DFT results

| compound | space group | case | lab value | theory | remark | highest Γ-point phonon frequency [1/cm] |
|---|---|---|---|---|---|---|
| PtMoSe4 | P-3m1, #164 | - | - | GFN1-xTB (tight binding) | doubtful: it relaxed to a cell whose proportions differ from the given one's by over 8%; without LO-TO splitting | 219 |
| InCu7O4 | C2/m, #12 | (001) plane strained biaxially by -3% | - | MACE-MPA-0 (machine-learned potential) | without LO-TO splitting | 638 |
| SiGe | Imm2 | +1% biaxial strain in the (001) plane | Si0.5Ge0.5 (diamond-type random alloy, Fd-3m): highest zone-centre phonon 490 cm⁻¹ (film, 300 K, Raman scattering) | SevenNet-0 (machine-learned potential) | without LO-TO splitting | 384 |
| antifluorite dirhodium phosphide | - | - | - | GGA-PBE | without LO-TO splitting | 315 |
| Pb2GeSi | R3m | - | - | MACE-MPA-0 (machine-learned potential) | without LO-TO splitting | 344 |
| NaLi3Se2 | Cmme, #67 | - | - | PET-OMat-S (machine-learned potential) | without LO-TO splitting | 527 |
| ScZnAlC2 | P-4m2, #115 | under 4 GPa | - | MACE-MPA-0 (machine-learned potential) | without LO-TO splitting | 590 |
| ScAl3B2N6 | P1, #1 | - | - | PET-MAD-S 1.6+D3(BJ) (machine-learned potential) | without LO-TO splitting | 967 |
| germanium carbide | P63/mmc, #194 | under 0.5 GPa | - | DFT-LDA | without LO-TO splitting | 896 |
| ZrMg | P4/mmm, #123 | with the lattice vectors of PdMg | - | GGA-PBEsol | without LO-TO splitting | 405 |
| GaAl2P2As | Imm2 | - | - | r²SCAN | without LO-TO splitting | 440 |
| GaAlP2 | P3m1, #156 | - | - | r²SCAN | without LO-TO splitting | 441 |
| full-Heusler MnCo2Ge | - | - | - | GGA-PBE | without LO-TO splitting | 264 |
| Sn2Si3 | Cm, #8 | (001) plane strained biaxially by +1% | - | SevenNet-0 (machine-learned potential) | without LO-TO splitting | 432 |
| LiZrPt2 | Fm-3m, #225 | under 6 GPa | - | PET-OMAD-S (machine-learned potential) | without LO-TO splitting | 398 |
| Ga2AlAs3 | Imm2, #44 | (001) plane strained biaxially by -1% | - | GGA-PBEsol | without LO-TO splitting | 362 |